{"formula": "Cs2Cd3Se4", "sg": "Ibam", "xc": "HSE06", "mean atomic volume [Å^3/atom]": 33.6}
{"formula": "δ-Ga3Ni5", "xc": "r²SCAN", "mean atomic volume [Å^3/atom]": 11.5, "experiment": "volume 11.92 Å³/atom (diffraction)"}
{"formula": "LiOCN", "sg": "#160", "xc": "PBE", "mean atomic volume [Å^3/atom]": 11.4}
{"formula": "PbCl2-type EuF2", "xc": "r²SCAN", "mean atomic volume [Å^3/atom]": 14.7, "experiment": "EuF2 (Fm-3m): volume 16.23 Å³/atom (diffraction)"}
{"formula": "Th2SiO6", "sg": "C2/c", "xc": "r²SCAN", "mean atomic volume [Å^3/atom]": 12.8}
{"formula": "W2TeCl5", "sg": "#12", "xc": "r²SCAN+rVV10", "mean atomic volume [Å^3/atom]": 25.6}
{"formula": "ClO2", "sg": "#2", "xc": "r²SCAN+D4", "mean atomic volume [Å^3/atom]": 17.0}
{"formula": "Nb3MnO6", "sg": "#71", "xc": "r²SCAN+U", "mean atomic volume [Å^3/atom]": 11.8, "experiment": "volume 11.77 Å³/atom (298 K, diffraction)"}